Computed values

Formula  Space group  Case  expt.  Functional  Average volume per atom [Å3/atom]
orthorhombic TiSnSi₂Ge₄  P222₁, orthorhombic  2 + 2 superlattice  -  PET-MAD-S 1.6 (machine-learned potential)  24.1
GdLaO3  P3m1  -  -  DFT-PBEsol  14.9
cubic LaGaO₃  -  -  LaGaO3 (Pnma): volume = 11.78 Å³/atom (diffraction)  SevenNet-l3i5 (machine-learned potential)  12.0
YAlO3  R-3c  -  YAlO3 (P63/mmc): volume = 12.34 Å³/atom (diffraction)  SevenNet-0 (machine-learned potential)  10.4
beta-Mg₃As₂  -  -  Mg3As2 (Pn-3m): volume = 22.70 Å³/atom (diffraction)  WC  21.1
ferroelectric orthorhombic ZrO₂  -  -  volume = 11.28 Å³/atom (diffraction)  DFT-PBEsol  11.2
Sr2ZrTiO6  P4/mmm  1 + 1 superlattice  -  DFT-PBEsol  13.0
tetragonal TiSnO₄  P-42₁m, tetragonal  4 + 4 superlattice  -  MACE-MPA-0 (machine-learned potential)  11.6
Cs2HgPbF6  P4/mmm  1 + 1 superlattice  -  SevenNet-l3i5 (machine-learned potential)  22.0
orthorhombic YTlOSe  Pmm2, orthorhombic  -  -  DFT-PBE  29.6
tetragonal ordered Sc₀.₅In₀.₅N  I4₁/amd, tetragonal  -  -  SevenNet-0+D3(BJ) (machine-learned potential)  12.0
HfTiO4  I-4m2  1 + 1 superlattice  -  SevenNet-l3i5 (machine-learned potential)  13.0
InBN2  P3m1  -  -  MACE-MPA-0 (machine-learned potential)  10.6
CaCl2  Fm-3m  -  CaCl2 (Pnnm): volume = 28.09 Å³/atom (diffraction)  DFT-PBEsol  24.3
Cu2MnSnSe2S2  Fmm2  1 + 1 superlattice  -  PET-OMat-S (machine-learned potential)  22.3
CsRbSnCl6  R-3m  2 + 2 superlattice  -  DFT-PBEsol  29.7
tetragonal TiTaRu₂  P4/mmm, tetragonal  -  -  MACE-MPA-0 (machine-learned potential)  15.2
PdPtGeSi  Pm  1 + 1 superlattice  -  PET-OMat-S (machine-learned potential)  16.0
monoclinic In₄AlGaN₆  Pm, monoclinic  1 + 1 superlattice  -  GFN1-xTB (tight binding)  15.6
rhombohedral CsLuSe₂  R-3m, rhombohedral  -  -  DFT-r2SCAN  31.4
In2GaSb3  I-4m2  -  -  DFT-r2SCAN  33.1
orthorhombic CrMo  Cmmm, orthorhombic  1 + 1 superlattice  -  DFT-r2SCAN  13.6
tetragonal TiNbRu₂  P4/mmm, tetragonal  -  -  DFT-PBE  15.2
monoclinic BiSb  P2₁/m, monoclinic  2 + 2 superlattice  -  PET-MAD-S 1.6 (machine-learned potential)  34.3
MoO3  P4/nmm  -  MoO3 (Pnma): volume = 12.68 Å³/atom (diffraction)  DFT (LDA)  13.6
tetragonal FeW  P4/mmm, tetragonal  3 + 3 superlattice  -  DFT-PBEsol  13.4
FeRuSiP  Pm  2 + 2 superlattice  -  DFT-PBEsol  12.2
HfMoCN  P3m1  3 + 3 superlattice  -  DFT-PBE  11.5
tetragonal ordered Cd₀.₅Zn₀.₅Se₀.₅S₀.₅  P-4m2, tetragonal  2 + 2 superlattice  -  DFT-PBEsol  23.8
monoclinic ordered Cd₀.₇₅Zn₀.₂₅S₀.₅Te₀.₂₅Se₀.₂₅  Pm, monoclinic  3 + 3 superlattice  -  Stillinger-Weber (force field)  26.2
MgCu2Si  P63/mmc  -  -  MACE-MPA-0 (machine-learned potential)  14.4
Mg4SiGe  P4/mmm  1 + 1 superlattice  -  DFT-PBEsol  21.3